Simulation summary

Task: estimate the Boltzmann equation in PET-MAD, on a structure that the potential relaxed and DFT didn't result for MoO₃ (I4/m) (temperature: 300).
Answer: share of the lattice thermal conductivity that is tunnelling between modes at 300 K by the Boltzmann equation in a learned potential 7.21 %, share of the heat-carrying phonons' scattering that is by four-phonon collisions at 300 K by the Boltzmann equation in a learned potential 11.1 %, free path beyond which half of the heat is carried at 300 K by the Boltzmann equation in a learned potential 11.9 nm, lattice thermal conductivity along a at 300 K by the Boltzmann equation in a learned potential 2.24 W/(m K), lattice thermal conductivity along b at 300 K by the Boltzmann equation in a learned potential 2.24 W/(m K) and lattice thermal conductivity along c at 300 K by the Boltzmann equation in a learned potential 7.91 W/(m K)

Q: What does Boltzmann equation in PET-MAD, on a structure that the potential relaxed and DFT didn't give for SrGeO3 (C2/c) (temperature: 300)?
A: The share of the lattice thermal conductivity that is tunnelling between modes at 300 K by the Boltzmann equation in a learned potential is 19.18 %, the share of the heat-carrying phonons' scattering that is by four-phonon collisions at 300 K by the Boltzmann equation in a learned potential is 7.3 %, the free path beyond which half of the heat is carried at 300 K by the Boltzmann equation in a learned potential is 23.5 nm, the lattice thermal conductivity along a at 300 K by the Boltzmann equation in a learned potential is 1.79 W/(m K), the lattice thermal conductivity along b at 300 K by the Boltzmann equation in a learned potential is 1.84 W/(m K) and the lattice thermal conductivity along c at 300 K by the Boltzmann equation in a learned potential is 2.23 W/(m K).

Task: estimate the Boltzmann equation in PET-MAD, on a structure that the potential relaxed and DFT didn't result for Ca₂HfO₄ (Pbam) (temperature: 300).
Answer: share of the lattice thermal conductivity that is tunnelling between modes at 300 K by the Boltzmann equation in a learned potential 5.61 %, share of the heat-carrying phonons' scattering that is by four-phonon collisions at 300 K by the Boltzmann equation in a learned potential 6.3 %, free path beyond which half of the heat is carried at 300 K by the Boltzmann equation in a learned potential 18.9 nm, lattice thermal conductivity along a at 300 K by the Boltzmann equation in a learned potential 6.01 W/(m K), lattice thermal conductivity along b at 300 K by the Boltzmann equation in a learned potential 4.65 W/(m K) and lattice thermal conductivity along c at 300 K by the Boltzmann equation in a learned potential 12.76 W/(m K)

Q: What does Boltzmann equation in PET-MAD, on a structure that the potential relaxed and DFT didn't give for AgZn₂Pd₂AuO₆ (Cm) (temperature: 300)?
A: The share of the lattice thermal conductivity that is tunnelling between modes at 300 K by the Boltzmann equation in a learned potential is 1.96 %, the share of the heat-carrying phonons' scattering that is by four-phonon collisions at 300 K by the Boltzmann equation in a learned potential is 10.9 %, the free path beyond which half of the heat is carried at 300 K by the Boltzmann equation in a learned potential is 18.7 nm, the lattice thermal conductivity along a at 300 K by the Boltzmann equation in a learned potential is 4.24 W/(m K), the lattice thermal conductivity along b at 300 K by the Boltzmann equation in a learned potential is 14.38 W/(m K) and the lattice thermal conductivity along c at 300 K by the Boltzmann equation in a learned potential is 4.53 W/(m K).

Task: estimate the Boltzmann equation in PET-MAD, on a structure that the potential relaxed and DFT didn't result for Cs₂SrSiTe₄ (P2₁2₁2₁) (temperature: 300).
Answer: share of the lattice thermal conductivity that is tunnelling between modes at 300 K by the Boltzmann equation in a learned potential 56.29 %, share of the heat-carrying phonons' scattering that is by four-phonon collisions at 300 K by the Boltzmann equation in a learned potential 12.1 %, free path beyond which half of the heat is carried at 300 K by the Boltzmann equation in a learned potential 5.6 nm, lattice thermal conductivity along a at 300 K by the Boltzmann equation in a learned potential 0.23 W/(m K), lattice thermal conductivity along b at 300 K by the Boltzmann equation in a learned potential 0.20 W/(m K) and lattice thermal conductivity along c at 300 K by the Boltzmann equation in a learned potential 0.24 W/(m K)

Task: estimate the Boltzmann equation in PET-MAD, on a structure that the potential relaxed and DFT didn't result for LuAlO₃ (P6₃cm) (temperature: 300).
Answer: share of the lattice thermal conductivity that is tunnelling between modes at 300 K by the Boltzmann equation in a learned potential 5.37 %, share of the heat-carrying phonons' scattering that is by four-phonon collisions at 300 K by the Boltzmann equation in a learned potential 4.4 %, free path beyond which half of the heat is carried at 300 K by the Boltzmann equation in a learned potential 62.1 nm, lattice thermal conductivity along a at 300 K by the Boltzmann equation in a learned potential 12.13 W/(m K), lattice thermal conductivity along b at 300 K by the Boltzmann equation in a learned potential 12.13 W/(m K) and lattice thermal conductivity along c at 300 K by the Boltzmann equation in a learned potential 15.56 W/(m K)
As measured, LuAlO3 (perovskite, Pnma) has a thermal conductivity of 11 W/(m K) (single crystal, 298 K, undoped, approximate average of literature data) and a thermal conductivity of 11 W/(m K) (298 K, undoped, average of literature values).

Q: What does Boltzmann equation in PET-MAD, on a structure that the potential relaxed and DFT didn't give for CuRhO₂ (R3̄m) (temperature: 300)?
A: The share of the lattice thermal conductivity that is tunnelling between modes at 300 K by the Boltzmann equation in a learned potential is 0.00 %, the share of the heat-carrying phonons' scattering that is by four-phonon collisions at 300 K by the Boltzmann equation in a learned potential is 24.0 %, the free path beyond which half of the heat is carried at 300 K by the Boltzmann equation in a learned potential is 52.4 nm, the lattice thermal conductivity along a at 300 K by the Boltzmann equation in a learned potential is 45.16 W/(m K), the lattice thermal conductivity along b at 300 K by the Boltzmann equation in a learned potential is 45.16 W/(m K) and the lattice thermal conductivity along c at 300 K by the Boltzmann equation in a learned potential is 47.41 W/(m K).

Task: estimate the Boltzmann equation in PET-OMat, on a structure that the potential relaxed and DFT didn't result for GdBO₃ (C2/c) (temperature: 300).
Answer: share of the lattice thermal conductivity that is tunnelling between modes at 300 K by the Boltzmann equation in a learned potential 7.24 %, share of the heat-carrying phonons' scattering that is by four-phonon collisions at 300 K by the Boltzmann equation in a learned potential 5.6 %, free path beyond which half of the heat is carried at 300 K by the Boltzmann equation in a learned potential 51.9 nm, lattice thermal conductivity along a at 300 K by the Boltzmann equation in a learned potential 4.80 W/(m K), lattice thermal conductivity along b at 300 K by the Boltzmann equation in a learned potential 4.49 W/(m K) and lattice thermal conductivity along c at 300 K by the Boltzmann equation in a learned potential 5.34 W/(m K)

Task: estimate the Boltzmann equation in PET-MAD, on a structure that the potential relaxed and DFT didn't result for ZnGa₂GeN₄ (Pmn2₁) (temperature: 300).
Answer: share of the lattice thermal conductivity that is tunnelling between modes at 300 K by the Boltzmann equation in a learned potential 0.25 %, share of the heat-carrying phonons' scattering that is by four-phonon collisions at 300 K by the Boltzmann equation in a learned potential 3.6 %, free path beyond which half of the heat is carried at 300 K by the Boltzmann equation in a learned potential 502.6 nm, lattice thermal conductivity along a at 300 K by the Boltzmann equation in a learned potential 90.75 W/(m K), lattice thermal conductivity along b at 300 K by the Boltzmann equation in a learned potential 96.22 W/(m K) and lattice thermal conductivity along c at 300 K by the Boltzmann equation in a learned potential 92.16 W/(m K)

Q: What does Boltzmann equation in PET-MAD, on a structure that the potential relaxed and DFT didn't give for La₂O₂Te (I4/mmm) (temperature: 300)?
A: The share of the lattice thermal conductivity that is tunnelling between modes at 300 K by the Boltzmann equation in a learned potential is 1.00 %, the share of the heat-carrying phonons' scattering that is by four-phonon collisions at 300 K by the Boltzmann equation in a learned potential is 11.0 %, the free path beyond which half of the heat is carried at 300 K by the Boltzmann equation in a learned potential is 34.6 nm, the lattice thermal conductivity along a at 300 K by the Boltzmann equation in a learned potential is 11.03 W/(m K), the lattice thermal conductivity along b at 300 K by the Boltzmann equation in a learned potential is 11.03 W/(m K) and the lattice thermal conductivity along c at 300 K by the Boltzmann equation in a learned potential is 5.29 W/(m K).

Q: What does Boltzmann equation in PET-MAD, on a structure that the potential relaxed and DFT didn't give for Ca₂Zr₂B₂TeO₁₂ (C2) (temperature: 300)?
A: The share of the lattice thermal conductivity that is tunnelling between modes at 300 K by the Boltzmann equation in a learned potential is 9.42 %, the share of the heat-carrying phonons' scattering that is by four-phonon collisions at 300 K by the Boltzmann equation in a learned potential is 3.6 %, the free path beyond which half of the heat is carried at 300 K by the Boltzmann equation in a learned potential is 29.6 nm, the lattice thermal conductivity along a at 300 K by the Boltzmann equation in a learned potential is 5.76 W/(m K), the lattice thermal conductivity along b at 300 K by the Boltzmann equation in a learned potential is 3.70 W/(m K) and the lattice thermal conductivity along c at 300 K by the Boltzmann equation in a learned potential is 4.18 W/(m K).

Task: estimate the Boltzmann equation in PET-MAD, on a structure that the potential relaxed and DFT didn't result for LiBC (P6₃/mmc) (temperature: 300).
Answer: share of the lattice thermal conductivity that is tunnelling between modes at 300 K by the Boltzmann equation in a learned potential 0.35 %, share of the heat-carrying phonons' scattering that is by four-phonon collisions at 300 K by the Boltzmann equation in a learned potential 10.9 %, free path beyond which half of the heat is carried at 300 K by the Boltzmann equation in a learned potential 31.5 nm, lattice thermal conductivity along a at 300 K by the Boltzmann equation in a learned potential 107.11 W/(m K), lattice thermal conductivity along b at 300 K by the Boltzmann equation in a learned potential 107.11 W/(m K) and lattice thermal conductivity along c at 300 K by the Boltzmann equation in a learned potential 18.77 W/(m K)

Q: What does Boltzmann equation in PET-OMat, on a structure that the potential relaxed and DFT didn't give for CeHf₇O₁₆ (P2) (temperature: 300)?
A: The share of the lattice thermal conductivity that is tunnelling between modes at 300 K by the Boltzmann equation in a learned potential is 10.72 %, the share of the heat-carrying phonons' scattering that is by four-phonon collisions at 300 K by the Boltzmann equation in a learned potential is 4.5 %, the free path beyond which half of the heat is carried at 300 K by the Boltzmann equation in a learned potential is 34.8 nm, the lattice thermal conductivity along a at 300 K by the Boltzmann equation in a learned potential is 5.24 W/(m K), the lattice thermal conductivity along b at 300 K by the Boltzmann equation in a learned potential is 5.75 W/(m K) and the lattice thermal conductivity along c at 300 K by the Boltzmann equation in a learned potential is 5.09 W/(m K).

Q: What does Boltzmann equation in PET-MAD, on a structure that the potential relaxed and DFT didn't give for TcAlGe (P4/mmm) (temperature: 300)?
A: The share of the lattice thermal conductivity that is tunnelling between modes at 300 K by the Boltzmann equation in a learned potential is 0.89 %, the share of the heat-carrying phonons' scattering that is by four-phonon collisions at 300 K by the Boltzmann equation in a learned potential is 11.1 %, the free path beyond which half of the heat is carried at 300 K by the Boltzmann equation in a learned potential is 27.0 nm, the lattice thermal conductivity along a at 300 K by the Boltzmann equation in a learned potential is 12.36 W/(m K), the lattice thermal conductivity along b at 300 K by the Boltzmann equation in a learned potential is 12.36 W/(m K) and the lattice thermal conductivity along c at 300 K by the Boltzmann equation in a learned potential is 11.13 W/(m K).

Task: estimate the Boltzmann equation in PET-MAD, on a structure that the potential relaxed and DFT didn't result for MgBeSe₂ (P4̄m2) (temperature: 300).
Answer: share of the lattice thermal conductivity that is tunnelling between modes at 300 K by the Boltzmann equation in a learned potential 0.18 %, share of the heat-carrying phonons' scattering that is by four-phonon collisions at 300 K by the Boltzmann equation in a learned potential 7.9 %, free path beyond which half of the heat is carried at 300 K by the Boltzmann equation in a learned potential 94.6 nm, lattice thermal conductivity along a at 300 K by the Boltzmann equation in a learned potential 30.56 W/(m K), lattice thermal conductivity along b at 300 K by the Boltzmann equation in a learned potential 30.56 W/(m K) and lattice thermal conductivity along c at 300 K by the Boltzmann equation in a learned potential 24.46 W/(m K)

Q: What does Boltzmann equation in PET-MAD, on a structure that the potential relaxed and DFT didn't give for Al₃SbTe₃ (Cm) (temperature: 300)?
A: The share of the lattice thermal conductivity that is tunnelling between modes at 300 K by the Boltzmann equation in a learned potential is 0.00 %, the share of the heat-carrying phonons' scattering that is by four-phonon collisions at 300 K by the Boltzmann equation in a learned potential is 11.0 %, the free path beyond which half of the heat is carried at 300 K by the Boltzmann equation in a learned potential is 46.7 nm, the lattice thermal conductivity along a at 300 K by the Boltzmann equation in a learned potential is 5.34 W/(m K), the lattice thermal conductivity along b at 300 K by the Boltzmann equation in a learned potential is 9.37 W/(m K) and the lattice thermal conductivity along c at 300 K by the Boltzmann equation in a learned potential is 4.88 W/(m K).

Task: estimate the Boltzmann equation in PET-MAD, on a structure that the potential relaxed and DFT didn't result for NaTa₃Ir₃CuSn₂Sb₂ (R3m) (temperature: 300).
Answer: share of the lattice thermal conductivity that is tunnelling between modes at 300 K by the Boltzmann equation in a learned potential 1.85 %, share of the heat-carrying phonons' scattering that is by four-phonon collisions at 300 K by the Boltzmann equation in a learned potential 4.9 %, free path beyond which half of the heat is carried at 300 K by the Boltzmann equation in a learned potential 27.5 nm, lattice thermal conductivity along a at 300 K by the Boltzmann equation in a learned potential 6.15 W/(m K), lattice thermal conductivity along b at 300 K by the Boltzmann equation in a learned potential 6.15 W/(m K) and lattice thermal conductivity along c at 300 K by the Boltzmann equation in a learned potential 1.65 W/(m K)

Task: estimate the Boltzmann equation in PET-MAD, on a structure that the potential relaxed and DFT didn't result for MgV₂O₆ (C2/c) (temperature: 300).
Answer: share of the lattice thermal conductivity that is tunnelling between modes at 300 K by the Boltzmann equation in a learned potential 40.50 %, share of the heat-carrying phonons' scattering that is by four-phonon collisions at 300 K by the Boltzmann equation in a learned potential 24.1 %, free path beyond which half of the heat is carried at 300 K by the Boltzmann equation in a learned potential 3.9 nm, lattice thermal conductivity along a at 300 K by the Boltzmann equation in a learned potential 1.33 W/(m K), lattice thermal conductivity along b at 300 K by the Boltzmann equation in a learned potential 1.50 W/(m K) and lattice thermal conductivity along c at 300 K by the Boltzmann equation in a learned potential 1.29 W/(m K)

Q: What does Boltzmann equation in PET-OMat, on a structure that the potential relaxed and DFT didn't give for MnAl₂O₄ (Fd3̄m) (temperature: 300)?
A: The share of the lattice thermal conductivity that is tunnelling between modes at 300 K by the Boltzmann equation in a learned potential is 7.00 %, the share of the heat-carrying phonons' scattering that is by four-phonon collisions at 300 K by the Boltzmann equation in a learned potential is 3.0 %, the free path beyond which half of the heat is carried at 300 K by the Boltzmann equation in a learned potential is 34.2 nm, the lattice thermal conductivity along a at 300 K by the Boltzmann equation in a learned potential is 13.06 W/(m K), the lattice thermal conductivity along b at 300 K by the Boltzmann equation in a learned potential is 13.06 W/(m K) and the lattice thermal conductivity along c at 300 K by the Boltzmann equation in a learned potential is 13.06 W/(m K).

Q: What does Boltzmann equation in PET-MAD, on a structure that the potential relaxed and DFT didn't give for KReO4 (I41/a) (temperature: 300)?
A: The share of the lattice thermal conductivity that is tunnelling between modes at 300 K by the Boltzmann equation in a learned potential is 21.31 %, the share of the heat-carrying phonons' scattering that is by four-phonon collisions at 300 K by the Boltzmann equation in a learned potential is 17.0 %, the free path beyond which half of the heat is carried at 300 K by the Boltzmann equation in a learned potential is 9.4 nm, the lattice thermal conductivity along a at 300 K by the Boltzmann equation in a learned potential is 0.98 W/(m K), the lattice thermal conductivity along b at 300 K by the Boltzmann equation in a learned potential is 0.98 W/(m K) and the lattice thermal conductivity along c at 300 K by the Boltzmann equation in a learned potential is 0.93 W/(m K).

Task: estimate the Boltzmann equation in PET-OMat, on a structure that the potential relaxed and DFT didn't result for Dy₆WO₁₂ (P2₁/c) (temperature: 300).
Answer: share of the lattice thermal conductivity that is tunnelling between modes at 300 K by the Boltzmann equation in a learned potential 51.09 %, share of the heat-carrying phonons' scattering that is by four-phonon collisions at 300 K by the Boltzmann equation in a learned potential 8.7 %, free path beyond which half of the heat is carried at 300 K by the Boltzmann equation in a learned potential 8.6 nm, lattice thermal conductivity along a at 300 K by the Boltzmann equation in a learned potential 1.11 W/(m K), lattice thermal conductivity along b at 300 K by the Boltzmann equation in a learned potential 1.35 W/(m K) and lattice thermal conductivity along c at 300 K by the Boltzmann equation in a learned potential 1.16 W/(m K)

Task: estimate the Boltzmann equation in PET-MAD, on a structure that the potential relaxed and DFT didn't result for GaGeP (P3m1) (temperature: 300).
Answer: share of the lattice thermal conductivity that is tunnelling between modes at 300 K by the Boltzmann equation in a learned potential 0.00 %, share of the heat-carrying phonons' scattering that is by four-phonon collisions at 300 K by the Boltzmann equation in a learned potential 9.0 %, free path beyond which half of the heat is carried at 300 K by the Boltzmann equation in a learned potential 292.5 nm, lattice thermal conductivity along a at 300 K by the Boltzmann equation in a learned potential 42.37 W/(m K), lattice thermal conductivity along b at 300 K by the Boltzmann equation in a learned potential 42.37 W/(m K) and lattice thermal conductivity along c at 300 K by the Boltzmann equation in a learned potential 35.97 W/(m K)

Task: estimate the Boltzmann equation in PET-MAD, on a structure that the potential relaxed and DFT didn't result for YNiSb (P6₃mc) (temperature: 300).
Answer: share of the lattice thermal conductivity that is tunnelling between modes at 300 K by the Boltzmann equation in a learned potential 5.31 %, share of the heat-carrying phonons' scattering that is by four-phonon collisions at 300 K by the Boltzmann equation in a learned potential 8.3 %, free path beyond which half of the heat is carried at 300 K by the Boltzmann equation in a learned potential 13.9 nm, lattice thermal conductivity along a at 300 K by the Boltzmann equation in a learned potential 3.57 W/(m K), lattice thermal conductivity along b at 300 K by the Boltzmann equation in a learned potential 3.57 W/(m K) and lattice thermal conductivity along c at 300 K by the Boltzmann equation in a learned potential 3.16 W/(m K)
Experimentally, YNiSb (F-43m) has a thermal conductivity of 2.3 W/(m K) (300 K, lattice part).

Task: estimate the Boltzmann equation in PET-MAD, on a structure that the potential relaxed and DFT didn't result for TiGe₂O₆ (P4₂/mnm) (temperature: 300).
Answer: share of the lattice thermal conductivity that is tunnelling between modes at 300 K by the Boltzmann equation in a learned potential 3.75 %, share of the heat-carrying phonons' scattering that is by four-phonon collisions at 300 K by the Boltzmann equation in a learned potential 3.7 %, free path beyond which half of the heat is carried at 300 K by the Boltzmann equation in a learned potential 49.7 nm, lattice thermal conductivity along a at 300 K by the Boltzmann equation in a learned potential 17.81 W/(m K), lattice thermal conductivity along b at 300 K by the Boltzmann equation in a learned potential 17.81 W/(m K) and lattice thermal conductivity along c at 300 K by the Boltzmann equation in a learned potential 23.85 W/(m K)